Calculated properties

* AlTlMg₂Cl₈ (space group Cmmm, no. 65), under 2 GPa pressure: PBEsol volume 23.0 Å³/atom
* SnHfSe₃Te (space group Cm, no. 8), +1% biaxial strain parallel to (100): PBE+D3(BJ) volume 27.0 Å³/atom
* VNb₂Ti₃N₆ (space group Amm2, no. 38): r2SCAN volume 9.8 Å³/atom
* B2 RuTi (space group Pm3̄m, no. 221), under 1.5 GPa pressure: PBE volume 14.6 Å³/atom; vs experiment: RuTi (Pm-3m) at ambient pressure: volume = 14.47 Å³/atom (diffraction)
* Ge₅Si₁₁ (space group Pm, no. 6): MACE-MPA-0 (machine-learned potential) volume 21.2 Å³/atom
* BAl₃As₃Sb (space group Ima2, no. 46): PBEsol volume 21.8 Å³/atom
* TaMo2N3 (space group P-6m2): PET-OMat-S (machine-learned potential) volume 10.3 Å³/atom
* Cd2SSe (space group P3m1): LDA volume 25.9 Å³/atom
* HfTaC2 (space group Pm): r2SCAN volume 11.7 Å³/atom
* TiZnO₃ (space group Pna2₁, no. 33), +1.5% biaxial strain parallel to (001): PET-OMat-S+D3(BJ) (machine-learned potential) volume 10.3 Å³/atom
* AlYGe (space group I4₁md, no. 109): PBE volume 21.1 Å³/atom; vs experiment: AlYGe (Cmcm): volume = 20.31 Å³/atom (diffraction)
* ZnO (space group F-43m), at 3 GPa: PBE volume 12.1 Å³/atom; vs experiment: ZnO (P63mc) at ambient pressure: volume = 11.90 Å³/atom (298 K, diffraction)